DFT results

As measured, GaSe (P63/mmc) has a volume of 24.13 Å³/atom (diffraction). We ran PBE+D3(BJ) on gallium selenide (Fm3̄m) and found that its cell volume per atom is 20 Å^3/atom.

When CoNiSi₄ (P4/mmm) is calculated with r2SCAN meta-GGA, the cell volume per atom is 13 Å^3/atom.

When rock-salt lanthanum monosulfide (at 1.5 GPa) is calculated with DFT (PBE), the average DOS within approximately ±0.2 eV of the Fermi level is 0.456 states/eV per atom and the mean Fermi velocity ⟨vF⟩ is 8.768 10⁵ m/s.

When GeSe2 (P-3m1) is calculated with PBE+D3(BJ), the C13 is 24.59 GPa, the C33 is 26.95 GPa, the C44 is 10.38 GPa and the polycrystalline Poisson's ratio ν (Hill average) is 0.294.

When Zr₃SiO₈ (P4̄3m) is calculated with PET-OMat-S+D3(BJ) (machine-learned potential), the cell volume per atom is 11 Å^3/atom.

We ran r2SCAN meta-GGA on ordered Ge₀.₅Si₀.₅O₂ (Ima2) (remark: doubtful: it includes the strain energy of another functional's geometry) and found that its formation energy is -2.3 eV/atom.

We ran HSE06@PBE on a 2D sheet of Pb₅SnO₆ and found that its computed lowest direct bandgap is 3.130 eV.

When ZrVCu₆ (Pmm2) is calculated with DFT (PBE), the formation energy is 0.0 eV/atom.

We ran PBE+D3(BJ) on TaMoSe₄ (P3̄m1) (+0.75% biaxial strain in the (0001) plane) and found that its cell volume per atom is 21 Å^3/atom.

We ran PET-OMat-S (machine-learned potential) on CaF2-type nickel disilicide (+2.4% uniaxial strain along [001]) (remark: without LO-TO splitting) and found that its highest phonon wavenumber at q = 0 (without LO–TO splitting) is 301 cm-1.

When MgSnCSe (R3m) (-0.8% uniaxial strain along [11-20]) is calculated with DFT (PBEsol), the total energy per atom referenced to zero strain is 0.283 meV atom⁻¹ and the uniaxial stress (+ tensile, − compressive) is -0.532 GPa.

We ran PBE+U on Rb4MgNi3F12 (Cmmm) and found that its net magnetization is 0.1 μB per atom.

We ran DFT (PBEsol) on Sr2GaMnO5F (Pmmm) (+4.5% shear strain between [100] and [001]) (remark: not the ground state) and found that its net magnetization is 0.3 μB per atom.

In experiments on MgO (Fm-3m), the volume is 9.34 Å³/atom (diffraction). When B1 magnesium oxide is calculated with PBE+D3(BJ), the cell volume per atom is 9 Å^3/atom.

We ran DFT (PBE) on ordered GaTe₀.₅S₀.₅ (R3̄m) and found that its DOS at EF is 0.424 states/eV per atom and its mean Fermi velocity ⟨vF⟩ is 9.526 10⁵ m/s.

We ran PET-OMat-S (machine-learned potential) on Si₆GeSn₅ (Cm) and found that its bulk elastic modulus is 47 GPa.

When Ca₅Co₂Hg (I4/mcm) is calculated with DFT (PBE), the computed k-mesh bandgap (can be wider than the actual bandgap, values under 0.1 eV given as 0) is 0.00 eV.

We ran rVV10 on Ga6P4SbAs (Cm) and found that its directionally averaged hole effective mass (harmonic mean) is 0.136 m0.

When Ti₃VO₈ (Cm) is calculated with DFT (PBEsol), the largest atomic spin magnetic moment is 0.614 μB.

We ran PET-OMat-S (machine-learned potential) on ordered Ge₀.₁Si₀.₉ (R3m) and found that its C44 is 52.89 GPa, its polycrystalline Poisson's ratio ν (Hill average) is 0.216, its Vickers hardness predicted by an empirical model is 8.896 GPa, its aggregate compressional wave velocity VP is 7.894 km/s, its S-wave velocity of the polycrystalline material is 4.751 km/s and its θD from elastic constants is 569.7 K.

We ran DFT (PBEsol) on TaGaP (P6̄2m) (+1.5% uniaxial strain along [0001]) and found that its average DOS within approximately ±0.2 eV of the Fermi level is 0.481 states/eV per atom, its total energy per atom referenced to zero strain is 1.156 meV atom⁻¹ and its uniaxial stress (+ tensile, − compressive) is 1.766 GPa.

When TlBiSSe (P4/mmm) is calculated with SevenNet-l3i5 (machine-learned potential), the cell volume per atom is 28 Å^3/atom.

In the lab, Ga4GeO8 (C2/m) shows a volume of 10.84 Å³/atom (diffraction). We ran DFT (PBE) on α-Ga₄GeO₈ and found that its cell volume per atom is 11 Å^3/atom.

We ran optB88-vdW on B2 MgLi and found that its cell volume per atom is 20 Å^3/atom.

We ran DFT (PBEsol) on PbHfO₂S (P4/mmm) and found that its effective mass of electrons is 0.17 m0.

We ran HSE06@PBE on Ba₂ZrPbO₆ (P4/mmm) and found that its computed lowest direct bandgap is 1.849 eV.

When a 2D sheet of SnHfSSe₃ is calculated with r2SCAN meta-GGA (remark: doubtful), the E_vac − EF is 6.2 eV.

When Si5CGe4 (R3m) is calculated with DFT (PBEsol), the cell volume per atom is 19 Å^3/atom.

When TaNbV (Imma) (-2.25% biaxial strain in the (001) plane) is calculated with DFT (PBE) (remark: doubtful: the average over energy may be far from the value at the Fermi level itself, and can even change the other way), the average DOS within approximately ±0.2 eV of the Fermi level is 0.983 states/eV per atom.

When Si5P6O25 (R-3) (+1.2% biaxial strain in the (0001) plane) is calculated with DFT (PBE), the total energy per atom referenced to zero strain is 1.325 meV atom⁻¹ and the average in-plane normal stress (+ tensile, − compressive) is 1.521 GPa.

When Cs₄Sn₃S₃ (Fmm2) is calculated with PET-OMat-S (machine-learned potential), the cell volume per atom is 43 Å^3/atom.

We ran DFT (PBEsol) on a sheet of InGaS2 and found that its electron affinity is 4.3 eV.